DFT results

Formula & Space group & measured & Theory & Volume [Å³/atom] \\
\hline
BaYLiSe3 & P21/m & - & mBEEF & 28.2 \\
YbIn3 & Pm-3m & volume = 24.60 Å³/atom (diffraction) & r²SCAN & 24.4 \\
cubic barium calcium tungsten oxide & - & Ba2CaWO6 (I4/m): volume = 14.76 Å³/atom (diffraction) & PET-OMAD-S (machine-learned potential) & 14.7 \\
Sc2ZrAlC & P4/mmm & - & GGA-PBEsol & 17.8 \\
Fr2NaInF6 & Fm-3m & - & GGA-PBEsol & 18.2 \\
Y2CuAgSe4 & Pm & - & HSE06 & 24.9 \\
RbLi2Br3 & Immm & - & HSE06 & 27.9 \\
Fe4Si3Ge5 & C2 & - & HSE06 & 15.4 \\